crystal, symmetry, system, lab value, functional, remark, result
Gd3 In1 O6, Ia-3, -, -, DFT (r2SCAN), -, mass per unit volume 7.50 g cm⁻³; decomposition energy ΔEd (compound minus competing phases) 43 meV per atom; E_coh 6.36 eV per atom
InAsTe3, P21/m, -, -, optB86b-vdW, -, E_f -0.13 eV per atom
Fe5 Rh3, Im-3m, -, -, the RPA on formation and cohesion (on r2SCAN's orbitals), -, cohesive energy in the random-phase approximation 4.99 eV per atom; RPA formation energy -0.232 eV per atom
Mn1 Tl3, P4₂/mnm, -, -, DFT (r2SCAN), -, shear modulus 14 GPa; Young modulus 37 GPa
Er2 Os1 Tc3, P6₃/mmc, -, -, DFT (r2SCAN), -, E_f -0.32 eV per atom
L21 Ni₂FeSi, -, -, -, DFT (r2SCAN), -, mass per unit volume 7.58 g cm⁻³; decomposition energy ΔEd (compound minus competing phases) 91 meV per atom; E_coh 4.97 eV per atom; density of states at the Fermi energy 0.42 per eV per atom
Sr1 Te4 Y2, P2/m, -, -, AFQMC on the volume (with the RPA's size correction and r2SCAN's curve), -, AFQMC bulk modulus 33.2 GPa; AFQMC equilibrium volume 36.16 Å3/atom
ScFe6Ga6, Immm, -, -, DFT (r2SCAN), -, largest atom-resolved magnetic moment 2.43 μ_B; saturation magnetization 0.84 T; magnitude of the spin polarisation of the Fermi-level density of states 53 %; energy change from FM to the most stable non-FM ordering 7 meV per magnetic atom
Pt9In2Bi, P4/mmm, (112) surface, -, DFT (r2SCAN), -, surface formation energy 1.40 J/m²
Ti2V3C4, C2/m, (31-2) surface, -, DFT (r2SCAN), -, surface formation energy 1.81 J/m²
K4 P2 Zn1, R-3m, -, -, DFT (r2SCAN), -, calculated electronic band gap 1.34 eV
Al1 Sb1 Te1 Zn1, Pmn2₁, -, -, GLLB-SC, -, calculated difference between the direct and fundamental band gaps (GLLB-SC) 0.00 eV
MnCoAl2, I4/mmm, -, -, DFT (r2SCAN), -, mass per unit volume 5.57 g cm⁻³; decomposition energy ΔEd (compound minus competing phases) 80 meV per atom; E_coh 4.13 eV per atom; density of states at the Fermi energy 0.40 per eV per atom
ordered ZnSe₀.₂S₀.₈, P3m1, -, -, DFT (r2SCAN), -, calculated smallest direct gap 2.17 eV
CaAgF5, P-1, -, -, DFT (r2SCAN), the magnetic order is undecided, largest atom-resolved magnetic moment 0.98 μ_B; saturation magnetization 0.11 T
Ba2 O7 Ru2, Fd-3m, (3 1 1) facet, -, DFT (r2SCAN), -, surface formation energy 0.34 J/m²
Fe5 Ni7, C2/m, -, -, DFT (r2SCAN), -, E_f -0.07 eV per atom
K2Ag4S3, C2/m, -, -, hybrid DFT (HSE06), -, E_f -0.57 eV per atom
Cu2 S4 Si1 Zn1, Pmn2₁, -, "volume 18.26 Å³/atom (296 K, diffraction)", r2SCAN+rVV10, -, volume per atom 17.7 Å3/atom
wurtzite ZnTe, -, -, "ZnTe (zincblende, F-43m): formation enthalpy -120.5 kJ/mol (298 K)", r2SCAN+rVV10, -, E_f -0.53 eV per atom
CaSnN2, P-4m2, no spin, -, DFT (r2SCAN), -, E_f -0.45 eV per atom
As1 Na1 Te2, C2, -, -, the RPA on a reaction (on r2SCAN's orbitals), -, energy needed to release solid Te (RPA) 0.03 eV per Te atom
O12 Os1 Sc6, R-3, -, -, DFT (r2SCAN), -, largest atom-resolved magnetic moment 0.87 μ_B; saturation magnetization 0.00 T
ZnBe3Te4, I-42m, -, -, r2SCAN+rVV10, -, shear modulus 37 GPa; Young modulus 92 GPa
Cu2GeSe2S, Cmc21, -, -, DFT (r2SCAN), -, E_f -0.31 eV per atom
Cr5GeB2, I4/mcm, -, -, DFT (r2SCAN), -, mass per unit volume 6.72 g cm⁻³; decomposition energy ΔEd (compound minus competing phases) 39 meV per atom; E_coh 4.39 eV per atom; density of states at the Fermi energy 0.28 per eV per atom
AlB2-type TiB₂, -, -, "bulk modulus 260 GPa (powder, high-pressure X-ray diffraction)", DFT (r2SCAN), -, bulk modulus B 261 GPa
Fe6Ge2B, P-62m, "double counting: fixed, kelvin: 600", -, "r2SCAN+DMFT at 600 K with a fixed double counting, paramagnetic", -, charge gap of the paramagnetic DMFT solution 0.0 eV; largest dynamically screened local magnetic moment along a single axis in the paramagnetic phase (DMFT) 1.64 μ_B
wurtzite CoO, P63mc, -, -, r2SCAN+U+rVV10, -, altermagnetic (AM) stabilisation energy ΔE = min(E_non-AM) − min(EAM) -35.8 meV per magnetic atom
Fe2 W1, P6₃/mmc, -, -, r2SCAN+DMFT at 600 K with a fixed double counting, -, "magnetic-ion character at the poorer band edge in DMFT, set to 0 if gapless or if a wide band determines the gap 0.00 %; DMFT average long-lived local moment per Fe atom 0.64 μ_B"
Ca2PbSnTe4, R-3m, -, -, DFT (r2SCAN), -, mass per unit volume 5.69 g cm⁻³; decomposition energy ΔEd (compound minus competing phases) 37 meV per atom; E_coh 3.53 eV per atom
Tl8S3I2, C2/m, (001) surface, -, r2SCAN+rVV10, perhaps lowered by a distortion, surface formation energy 0.24 J/m²